compound	symmetry	experiment	method	electronic permittivity by r2SCAN
Hg₂Zn₂Se₃S	C2, no. 5	-	r²SCAN	8.41
BiB₃O₆ (bismuth triborate)	Pca2₁, no. 29	BiB3O6 (monoclinic, C2): electronic permittivity 2.9 (single crystal, along b, 300 K, polarized IR reflectivity)	r²SCAN	4.17
HgCdBe3Se5	P21	-	r²SCAN	6.60
Bi2O2Te	I4/mmm	-	r²SCAN	13.28
MgZn2Te3	I-4m2	-	r²SCAN	6.73
InAlSb₂	P4̄m2, no. 115	-	r²SCAN	11.98
CsRbSn2P2	P3m1	-	r²SCAN	8.07
CsNO₂ (cesium nitrite)	P3₁21, no. 152	-	r²SCAN	2.43
MgSe (magnesium selenide)	Cmmm, no. 65	MgSe (rock-salt, Fm-3m): electronic permittivity 5.95	r²SCAN	5.44
NaCuSe	Pnma	-	r²SCAN	4.75
MgHg2CdGe2Si2P8	P-4	-	r²SCAN	10.84
orthorhombic bismuth metasilicate	Cmc2₁, no. 36	-	r²SCAN	4.61
SiTe4O4F20	I-4	-	r²SCAN	1.97
BeGe20Si10N40	Pm	-	r²SCAN	4.65
LaP₃O₉ (lanthanum metaphosphate)	C222₁, no. 20	-	r²SCAN	2.65
LiBa4SbTe3	P3m1	-	r²SCAN	6.18
In₈Ga₃N₁₁	Cmc2₁, no. 36	-	r²SCAN	7.66
double perovskite Sr₂AlSbO₆	-	-	r²SCAN	3.64
Mo₂O₅(SO₄)	P1̄, no. 2	-	r²SCAN	4.41
Ga₂SbP	I4̄2d, no. 122	-	r²SCAN	12.23
Mg2Zn9GeF24	C2/m	-	r²SCAN	2.45
Ba₁₃Hg₂Te₁₃	I4/mmm, no. 139	-	r²SCAN	5.84
Sr₃Ag₂S₄	R3̄m, no. 166	-	r²SCAN	5.15
Ir₄Si₃As₂Te₃	Pc, no. 7	-	r²SCAN	17.16